Calculated properties

Sc6CrO12 (R-3) by hybrid DFT (HSE06) → computed energy band gap 1.9 eV
2H-niobium disulfide by r2SCAN+rVV10 → computed energy band gap 0.1 eV; vs experimental value: band gap = 0 eV (a metal, no gap)
monoclinic In₂Ga₄O₉ (C2/m) by DFT (r2SCAN) → conduction-band density of states effective mass 0.25 m0, electron effective mass in the lightest direction 0.25 m0, maximum directional electron effective mass 0.26 m0, CB to CB+1 separation ΔE at the CBM k-point 3.51 eV, m*_DOS,h 10.94 m0, mh* along the lightest direction 1.70 m0
monoclinic LiSbP₂Se₆ (P2₁) by r2SCAN+rVV10 → formation energy per atom -0.4 eV atom⁻¹
ZrGa (I41/amd) by isotropic Eliashberg theory in PBEsol → Tc (isotropic Migdal–Eliashberg) 0.0 K
SrMg2N2 (P-3m1) by DFT (r2SCAN) → computed Kane energy at the minimum direct band gap 8.59 eV
rhombohedral Tl₂(BH₄)Br (R3m) by r2SCAN+rVV10 → theoretical density 5.64 g/cm3, ΔE vs. competing phases 28 meV atom⁻¹, crystal binding energy relative to isolated atoms 3.00 eV atom⁻¹
hexagonal Li₅Ca (P6/mmm) by DFT (r2SCAN) → magnetic moment per atom 0.0 μB/atom
hexagonal NiGa (P6/mmm) by DFT (r2SCAN) → formation energy per atom -0.4 eV atom⁻¹; vs experimental value: NiGa (B2, Pm-3m): formation enthalpy = -91 kJ/mol, or -0.47 eV/atom
trigonal K₂ThSb₂ (P3̄m1) by r2SCAN+rVV10 (remark: without LO-TO splitting) → highest phonon wavenumber at q = 0 (without LO–TO splitting) 147 cm^-1
trigonal Zr₂TiN₃ (P3̄m1) by DFT (r2SCAN) → theoretical density 6.72 g/cm3, ΔE vs. competing phases 44 meV atom⁻¹, crystal binding energy relative to isolated atoms 6.97 eV atom⁻¹, density of states at the Fermi level 0.35 per eV per atom
cubic Ca₃AsCl₃ (Pm3̄m), gap: G0W0, wavelength: 589, thickness: 500 by r2SCAN with independent particles and G0W0's gap, where absorption reaches 1 per μm → photon energy at α = 1 × 10⁴ cm⁻¹ 3.95 eV
ScCl2 (P-3m1) by r2SCAN+rVV10 → minimum principal-axis plasma energy ħω_p,min 0.29 eV, planar-surface αs 53 %, −Re(ε)/Im(ε) at a wavelength of 633 nm 0.00, reflectivity R(λ = 633 nm) 55 %
Ta2Nb3 (I4/mmm) by DFT (r2SCAN) → magnetic moment per atom 0.0 μB/atom
LiAgAs2Te4 (P21/m) by hybrid DFT (HSE06) → computed direct gap Eg^dir 1.07 eV
KGeBrCl2 (Pna21) by DFT (r2SCAN) → formation energy per atom -1.4 eV atom⁻¹